First-principles data

Task: estimate the PBE+D3(BJ) result for a 2D sheet of Bi₂Sb₂SeTe₅ (space group Pm, no. 6) (thickness of 2 layers) (remark: doubtful).
Answer: IP 5.08 eV

Q: What does HSE06@PBE give for a 2D sheet of alpha-SeSn (thickness of 3 layers)?
A: The IP is 4.64 eV.
Experiment gives SeSn (orthorhombic (GeS-type, Pnma)) an ionisation energy of 4.92 eV ((100) face, XPS secondary cut-off).

Q: What does PBE+D3(BJ) give for a 2D sheet of GaInS₂ (space group R3m, no. 160) (thickness of 4 layers) (remark: doubtful)?
A: The IP is 6.28 eV.

Task: estimate the PBE+rVV10L result for the (10-10) surface of B4 OZn (film 5.6 angstroms in thickness).
Answer: IP 5.82 eV
When it is measured, the ionisation energy is 7.82 eV ((10-10) face).

Q: What does PW91 give for neutral antisite antimony on the bismuth sublattice (site 1 of 2) in a sheet of Bi₂InSbTe₆ (calculated in a cell of 20 atoms) (remark: doubtful)?
A: The IP is 5.26 eV.

Q: What does DFT (PBEsol) give for a 2D sheet of SbSc₃Te₆?
A: The IP is 5.46 eV.

Task: estimate the SCAN result for the (11-20) surface of Al2AsSb (space group R3m) (8.4 Å film).
Answer: IP 5.29 eV

Task: estimate the DFT (PBE) result for the (11-20) surface of As₂In₃Sb (space group P3m1, no. 156) (film 6.6 angstroms in thickness).
Answer: IP 4.68 eV

Q: What does PBE+D3 give for a 2D sheet of AsGe₂P (space group Cm, no. 8) (1-layer-thick film) (remark: doubtful)?
A: The IP is 5.28 eV.

Task: estimate the optB86b-vdW result for the (110) surface of fluorite CdF₂ (film 5.6 angstroms in thickness).
Answer: IP 7.20 eV
In experiments on CdF2 (Fm-3m), the ionisation energy is 11.7 eV (photoemission threshold, Ar-sputtered and annealed surface, UPS).

Task: estimate the r2SCAN+rVV10 result for a 2D sheet of MoS₄W (space group Pmmn, no. 59) (thickness of 2 layers).
Answer: IP 5.56 eV

Q: What does WC give for the (110) surface of zinc-blende GeSi (space group F-43m, no. 216) (H-terminated 7.9 Å slab)?
A: The IP is 4.55 eV.

Task: estimate the r2SCAN+rVV10 result for the (010) surface of AlGa₃N₃P (space group Cm, no. 8) (film 6.7 angstroms in thickness).
Answer: IP 5.57 eV

Q: What does revTPSS give for the (110) surface of zinc-blende AsGa (space group F-43m, no. 216) (film 4.0 angstroms in thickness)?
A: The IP is 5.24 eV.
Experimentally, the (110) surface of AsGa (F-43m) has an ionisation energy of 5.49 eV ((110) face, photothreshold).

Task: estimate the DFT (PBEsol) result for the (110) surface of CuInTe₂ (space group I-42d, no. 122) (film 4.4 angstroms in thickness).
Answer: IP 4.84 eV

Task: estimate the RPBE result for a sheet of WSSe (space group P-3m1) (3 layers) (remark: doubtful).
Answer: IP 4.36 eV

Task: estimate the r2SCAN+rVV10 result for a 2D sheet of AsB (space group P6₃/mmc, no. 194) (thickness of 2 layers).
Answer: IP 5.16 eV

Task: estimate the PBE+D3(BJ) result for a sheet of Sn2Ge2SeS7 (remark: doubtful).
Answer: IP 6.68 eV

Task: estimate the HSEsol result for the (100) surface of BaOSZn (space group Cmcm, no. 63) (film 9.8 angstroms in thickness).
Answer: IP 5.33 eV

Q: What does HSE06@PBE give for a 2D sheet of 4H-S₂Sn (space group P6₃mc, no. 186) (1-layer-thick film)?
A: The IP is 7.32 eV.
In experiments on S2Sn (P-3m1), the ionisation energy is 6.54 eV.

Q: What does PBE+D3(BJ) give for the (100) surface of alpha-cristobalite O₂Si (space group P4₃2₁2, no. 96) (film 5.0 angstroms in thickness)?
A: The IP is 8.55 eV.
When O2Si (amorphous) is measured, the ionisation energy is 9.4 eV.

Task: estimate the r2SCAN meta-GGA result for a 2D sheet of AlInSe₂ (remark: doubtful).
Answer: IP 6.48 eV

Q: What does PBE+D3(BJ) give for neutral antisite tin on the selenium sublattice in a sheet of Se₂Sn (biaxial strain ε∥ = +0.5%, cell size 36 atoms) (remark: doubtful)?
A: The IP is 5.42 eV.

Q: What does DFT (PBEsol) give for the (110) surface of O₂Ti-B (film 10.7 angstroms in thickness)?
A: The IP is 7.34 eV.
In the lab, O2Ti (P42/mnm) shows an ionisation energy of 8.2 eV ((110) face).

Task: estimate the HSE06 hybrid DFT result for a sheet of GeBiSbTe4 (space group R3m) (1 layer) (remark: doubtful).
Answer: IP 5.47 eV

Task: estimate the r2SCAN+D4 result for a 2D sheet of Bi₅SbSeTe₈.
Answer: IP 5.44 eV

Q: What does DFT (PBE) give for a (110)-oriented film of AsIn (t ≈ 9 Å, outermost As atoms replaced with P)?
A: The IP is 5.03 eV.

Task: estimate the PBE0@PBE result for a 2D sheet of PtS₂Se₂Zr (space group Pm, no. 6) (thickness of 2 layers) (remark: doubtful).
Answer: IP 5.93 eV

Q: What does DFT-LDA give for the (001) surface of rock-salt ClRb (film 16.7 angstroms in thickness)?
A: The IP is 6.24 eV.

Task: estimate the PW91 result for the (11-20) surface of Sc2O3 (space group R3m) (8.5 Å film).
Answer: IP 5.10 eV

Task: estimate the DFT-LDA result for the (10-10) surface of MgO₂Zn (space group R-3m, no. 166) (film 3.5 angstroms in thickness).
Answer: IP 5.48 eV

Task: estimate the HSE06@PBE result for the (010) surface of SSn (space group Pnma, no. 62) (film 6.0 angstroms in thickness).
Answer: IP 5.21 eV
In the lab, SSn (Pnma) shows an ionisation energy of 4.71 eV (single crystal, 300 K, XPS).